Calculated properties

compound & space group & case & method & remark & result & experiment \\
\hline
Co$_3$Ru & #194 & - & r²SCAN & - & average DOS within approximately ±0.2 eV of the Fermi level 1.168 states/eV per atom; spin polarization near the Fermi level -16.07 %; highest spin magnetic moment among all atomic sites 1.665 Bohr magnetons & - \\
Zr2Sc2InGa & P-6m2 & - & r²SCAN & doubtful & average DOS within approximately ±0.4 eV of the Fermi level 1.290 states/eV per atom & - \\
GaNb$_4$Se$_8$ (001) & #216 & film 10.4 angstroms in thickness & PBEsol & - & workfunction 4.8 eV & - \\
ordered Mg$_{0.5}$Cd$_{0.5}$S & #122 & - & PBEsol & - & calculated widest gap in the density of states around E$_F$ 2.101 eV; calculated E$_{LUMO}$ − E$_{HOMO}$ 2.101 eV & - \\
BeBr$_2$ & #152 & - & PBE & - & lattice parameter along the a axis 6.251 Å; lattice constant c 7.116 Å & - \\
Mg2Zn3O5 & R3m & - & PBEsol+U & - & calculated widest gap in the density of states around E$_F$ 1.425 eV; calculated E$_{LUMO}$ − E$_{HOMO}$ 1.425 eV & Zn0.6Mg0.4O (alloy, wurtzite, P63mc): optical gap 4.35 eV (film, 298 K, approximate, excitonic absorption edge, barrier layers, optical transmittance) \\
Hf$_2$TiN$_3$ (001) & #139 & film 6.7 angstroms in thickness & PBEsol & doubtful: it includes the strain energy of another functional's geometry & surface energy σ 1.6 J m⁻² & - \\
β-Lu$_2$Si$_2$O$_7$ (110) & - & film 10.6 angstroms in thickness & PW91 & - & ionisation energy 6.5 eV & - \\
W3MoS8 & Cm & sheet, 1 layer & HSE06 & - & calculated smallest valence-to-conduction band gap at the same k-point 2.461 eV & Mo0.25W0.75S2 (alloy, P63/mmc): optical gap 1.9 eV (1 layer, reflectance contrast at room temperature) \\
GaAlSbAs & Pm & - & PBE+D3(BJ) & - & V/N 26 Å^3/atom & - \\
B1 YAs (001) & - & film 11.7 angstroms in thickness & r²SCAN & doubtful & workfunction 3.9 eV & - \\
ScSbSTe$_2$ & #160 & - & PBE+D3(BJ) & - & V/N 26 Å^3/atom & - \\
NbV & Pm-3m & - & PBE & - & V/N 16 Å^3/atom & - \\
tetragonal AgInSe$_2$ (110) & - & film 6.6 angstroms in thickness & r²SCAN & - & mean nearest-neighbor separation 2.557 Å; slab thickness d between the centres of the outermost atoms 5.041 Å; shortest interatomic distance d$_{min}$ 2.506 Å & - \\
Ta3Nb3Fe7 & R3m & - & optB86b-vdW & doubtful: it includes the strain energy of another functional's geometry & E$_f$ -0.2 eV per atom & - \\
Hf2CSn MAX phase & P63/mmc & - & MS2 & - & average DOS within approximately ±0.4 eV of the Fermi level 0.342 states/eV per atom & - \\
PbGeO3 & R-3c & neutral Pb-on-Ge antisite, 40-atom cell, from the pure elements & PBEsol & - & defect formation enthalpy ΔH$_f$ 3.4 eV & - \\
RuAsN (100) & #31 & film 4.2 angstroms in thickness & PBEsol & doubtful & average DOS within approximately ±0.2 eV of the Fermi level 0.269 states/eV per atom & - \\
Si$_3$CGe$_2$ & #8 & - & r²SCAN & - & average DOS within approximately ±0.4 eV of the Fermi level 0.069 states/eV per atom & - \\
B2 LaHg (110) & - & film 16.6 angstroms in thickness & LDA & - & workfunction 3.3 eV & - \\
TiNbO$_4$ (100) & #113 & film 9.4 angstroms in thickness & LDA & - & surface energy σ 1.1 J m⁻² & - \\
MgInPO$_5$ & #14 & - & MACE-MPA-0 (machine-learned potential) & - & E$_f$ -2.4 eV per atom & - \\
CoPdSi & #189 & - & r²SCAN & - & average DOS within approximately ±0.4 eV of the Fermi level 0.495 states/eV per atom; spin polarization near the Fermi level -57.28 %; highest spin magnetic moment among all atomic sites 1.122 Bohr magnetons & - \\
PtNiGeSi (100) & #4 & film 4.9 angstroms in thickness & r²SCAN & doubtful: it includes the strain energy of another functional's geometry & surface energy σ 0.7 J m⁻² & - \\
HfZr$_2$TiSe$_8$ & #10 & 2D sheet, 1-layer-thick film & r2SCAN+D3(BJ) & - & mean nearest-neighbor separation 2.628 Å; thickness between the outermost atoms 3.191 Å; lattice parameter along the a axis 3.729 Å; unit-cell parameter b 12.90 Å & - \\
Zr$_3$Cd & - & (111)-cut slab, thickness ≈ 8 Å, Mg substituted for the outermost Cd & PBEsol & - & workfunction 4.1 eV & - \\
FeNi$_3$B$_4$ & #38 & - & r²SCAN & - & net spin moment 0.2 μ_B/atom & - \\
HfTaS2Te2 & P2/m & sheet, 2 layers & PBE+D3(BJ) & - & mean nearest-neighbor separation 2.600 Å; thickness between the outermost atoms 10.34 Å; mean interlayer spacing ⟨d⟩ 6.423 Å & - \\
ordered In$_{0.5}$Ga$_{0.5}$S & #160 & - & PBE+D3(BJ) & - & average electron effective mass 0.16 m_e & - \\
LiCaAlF$_6$ (11-20) & #149 & film 5.0 angstroms in thickness & PBEsol & - & electron affinity (EA) 2.1 eV & - \\
Cu$_5$Ag$_3$ & #139 & - & PET-MAD-S 1.6 (machine-learned potential) & - & bulk modulus K 116 GPa & - \\
epsilon-Ti2N & P42/mnm & (001) surface, 9.1 Å film & r²SCAN & - & workfunction 3.1 eV & - \\